Computed values

With HSE06, we obtain for MgZn5S2Te4 (P3m1) (at 6 GPa) an atomic volume of 24.1 Å³/atom. Calculations on ordered Mg0.6Zn0.2Cd0.2 (Imm2) (at 1 GPa) with PBEsol yield an atomic volume of 20.2 Å³/atom. Calculations on Fe3Al (Fm-3m) with SCAN yield an atomic volume of 11.9 Å³/atom. With MS1, we obtain for Cu2SO (Fmmm) an atomic volume of 14.4 Å³/atom. With rMS-RPBEl, we obtain for Ga5N4Sb (R3m) an atomic volume of 14.4 Å³/atom. With r2SCAN+D3(BJ)-ATM, we obtain for BaMgGa3 (F222) an atomic volume of 23.3 Å³/atom. With PET-OMat-S (machine-learned potential), we obtain for SrHfPdAs2 (I-4m2) an atomic volume of 23.2 Å³/atom. With r2SCAN+SOC, we obtain for Zr3Cu2 (I4/mmm) an atomic volume of 18.5 Å³/atom. Calculations on RbLiZnF6 (P312) (uniaxial strain ∥ [0001]: +0.75%) with LDA yield an atomic volume of 13.8 Å³/atom. Calculations on wurtzite AlSb (P63mc) (biaxially strained by +0.75% in the (0001) plane) with PET-OMAD-S (machine-learned potential) yield an atomic volume of 29.4 Å³/atom. When unstrained AlSb (F-43m) is measured, the volume is 28.86 Å³/atom (diffraction). With PET-OMat-S (machine-learned potential), we obtain for MgTiZn6 (P4/mmm) an atomic volume of 15.7 Å³/atom. With r2SCAN-L, we obtain for Sr2Au3Pb (R-3m) an atomic volume of 25.6 Å³/atom. Calculations on ordered TiTaSe0.5S0.5 (Imma) with BEEF-vdW yield an atomic volume of 18.7 Å³/atom. With LDA, we obtain for Al5PBi2Sb2 (R3m) an atomic volume of 28.0 Å³/atom. Calculations on MgCa2Pt2 (Immm) with r2SCAN yield an atomic volume of 22.0 Å³/atom. Calculations on BaLaGa2Ge2 (P-3m1) with PET-OMat-S (machine-learned potential) yield an atomic volume of 26.1 Å³/atom.